{"formula": "Au₇Ag₃Sn₂Bi₃", "sg": "P3m1", "case": "pressurized to 1.5 GPa", "xc": "PET-OMat-S (machine-learned potential)", "average volume per atom [Å³ per atom]": 23.2}
{"formula": "B2NSb", "sg": "P3m1", "case": "on the lattice of B2NAs", "xc": "PBE", "computed VBM–CBM gap [eV]": 0.00}
{"formula": "Sb₂O₅", "sg": "I4/mmm", "xc": "PBE", "mean density of states in a window of roughly ±0.2 eV centred on EF [states/eV per atom]": 0.186}
{"formula": "CoBr₂", "case": "two-dimensional (2D) nanosheet, uniaxial Δa/a0 = +2.4% at fixed transverse dimensions, with a the shortest lattice vector", "xc": "PBEsol", "mean distance to the closest neighbouring atom [angstrom]": 2.531, "distance between the outermost atomic planes [angstrom]": 2.820, "distance from cobalt to the closest atom in its first coordination shell [angstrom]": 2.531, "longest center-to-vertex distance in the Co coordination polyhedron [angstrom]": 2.549}
{"formula": "Zn2InAl3O8", "sg": "Cm", "case": "-1% uniaxial strain along [100]", "xc": "HSE06@PBE", "computed VBM–CBM gap [eV]": 3.98}
{"formula": "NaTlZn₂F₆", "sg": "Pmm2", "case": "pressurized to 5 GPa", "xc": "PBEsol", "remark": "doubtful", "hole effective mass mh* harmonically averaged over directions [mₑ]": 1.422}
{"formula": "cubic double perovskite Ba₂YNbO₆", "case": "-0.5% (111) biaxial strain", "xc": "HSE06@PBE", "computed VBM–CBM gap [eV]": 4.82, "experimental value": "unstrained Ba2YNbO6 (Fm-3m): band gap 3.8 eV (powder, diffuse reflectance)"}
{"formula": "Fe₅Pt₃Ni₂", "sg": "P2/m", "xc": "r²SCAN", "remark": "doubtful: it includes the strain energy of another functional's geometry", "formation enthalpy [eV atom⁻¹]": -0.20}
{"formula": "HfZr₅N₆", "sg": "P6̄m2", "xc": "PBE", "mean density of states in a window of roughly ±0.4 eV centred on EF [states/eV per atom]": 0.269}
{"formula": "In₈Te₃Se₃S₂", "sg": "Pm", "xc": "PBE+D3(BJ)", "formation enthalpy [eV atom⁻¹]": -0.41}
{"formula": "Ba₂ZrTiO₆", "sg": "P4/mmm", "case": "+3% (001) biaxial strain", "xc": "PET-OMAD-S+D3(BJ) (machine-learned potential)", "energy difference ΔE with respect to the unstrained lattice [meV per atom]": 24.89, "direction-averaged in-plane stress σip (positive for tension) [GPa]": 9.356}
{"formula": "Au₃Cu₅O₄", "sg": "C2", "case": "at the lattice parameters of In₃Cu₅O₄", "xc": "PBEsol", "mean distance to the closest neighbouring atom [angstrom]": 1.945, "d_avg (Au site to first-shell neighbours) [angstrom]": 2.375}
{"formula": "Ga5AlN6", "sg": "P3m1", "case": "+1.2% biaxial strain in the (0001) plane", "xc": "PBEsol", "average volume per atom [Å³ per atom]": 11.4}
{"formula": "Mg₂Ni₃O₈", "sg": "P6₃mc", "xc": "PET-OMAD-S (machine-learned potential)", "remark": "without LO-TO splitting", "highest optical phonon frequency at Γ [cm-1]": 722}
{"formula": "YNiAl", "sg": "P6̄2m", "xc": "PET-OMat-S (machine-learned potential)", "average volume per atom [Å³ per atom]": 18.2}
{"formula": "CsSrCl₃", "sg": "P1", "case": "shear strain of +1.5% between the [100] and [010] directions", "xc": "LDA", "computed VBM–CBM gap [eV]": 4.57}
{"formula": "K₄V₂O₅", "sg": "C2/c", "xc": "PBE+U", "lattice constant a [angstrom]": 7.057, "b [angstrom]": 17.59, "c lattice constant [angstrom]": 7.046, "conventional-cell β [deg]": 99.70}
{"formula": "Mo₄S₃Se₃Te₂", "sg": "Pm", "xc": "LDA", "hole effective mass mh* harmonically averaged over directions [mₑ]": 1.018}
{"formula": "HfZr2VN4", "sg": "Pmm2", "xc": "LDA", "remark": "doubtful: it includes the strain energy of another functional's geometry", "formation enthalpy [eV atom⁻¹]": -1.88}
{"formula": "Hf₄CrN₅", "sg": "I4/m", "case": "(001) biaxial strain, ε∥ = -3%, ε⊥ = 0", "xc": "MS2", "remark": "doubtful: the cells may be in different spin or electronic states, so their differences needn't come from the stated change", "magnetic moment per atom [μB per atom]": 0.22}
{"formula": "CdI₂", "case": "two-dimensional (2D) nanosheet, isotropic in-plane strain of -1%", "xc": "GLLB-SC", "computed smallest direct gap [eV]": 4.036}
{"formula": "LaLuAl₂O₆", "sg": "I4̄2m", "case": "-1% [110] uniaxial strain", "xc": "PBE", "electron effective mass m* [mₑ]": 0.74}
{"formula": "V₂NbMoO₈", "sg": "Cmmm", "case": "+1.6% [001] uniaxial strain", "xc": "PET-OMat-S (machine-learned potential)", "remark": "doubtful: it relaxed to a cell whose proportions differ from the given one's by over 8%", "average volume per atom [Å³ per atom]": 11.4}
{"formula": "β-MoGe2", "sg": "I4/mmm", "case": "-1% biaxial strain in the (001) plane", "xc": "PBEsol", "lattice strain perpendicular to the (001) planes [%]": 0.505}
{"formula": "AlB₂N₃", "sg": "C2/m", "case": "pressurized to 0.5 GPa", "xc": "r2SCAN+rVV10", "longest center-to-vertex distance in the N coordination polyhedron [angstrom]": 1.509, "(V − V0)/V0 [%]": -1.366}
{"formula": "LaH₂F", "sg": "P6/mmm", "case": "-2% [112̄0] uniaxial strain", "xc": "PBEsol", "energy difference ΔE with respect to the unstrained lattice [meV per atom]": 2.377, "uniaxial stress (+ tensile, − compressive) [GPa]": -2.027}
{"formula": "InGa₃P₄", "sg": "P3m1", "xc": "TPSS", "average volume per atom [Å³ per atom]": 22.0}
{"formula": "Li₂Zn₂GaSb", "sg": "Pm", "case": "-1.2% (001) biaxial strain", "xc": "PBE", "average volume per atom [Å³ per atom]": 18.2}
{"formula": "2H-WSe₂", "case": "(0001) biaxial strain, ε∥ = -3.6%, ε⊥ = 0", "xc": "r2SCAN+D3(BJ)-ATM", "energy difference ΔE with respect to the unstrained lattice [meV per atom]": 44.11, "direction-averaged in-plane stress σip (positive for tension) [GPa]": -10.17}
{"formula": "Sn3Te2", "sg": "P21/m", "xc": "RPBE", "computed VBM–CBM gap [eV]": 0.00}
{"formula": "CeLaFe₂Pb₂", "sg": "P4mm", "xc": "PBEsol", "remark": "doubtful", "density [g/cm^3]": 9.377, "mean distance to the closest neighbouring atom [angstrom]": 2.801, "lattice constant a [angstrom]": 4.561, "c lattice constant [angstrom]": 6.853, "mean distance between the lead site and the 4 closest atoms [angstrom]": 2.720}
{"formula": "Pd", "sg": "Fm-3m", "case": "-1% biaxial strain in the (110) plane", "xc": "PBE", "mean density of states in a window of roughly ±0.2 eV centred on EF [states/eV per atom]": 2.224, "average vF [10⁵ m/s]": 2.775, "direction-averaged in-plane stress σip (positive for tension) [GPa]": -2.264}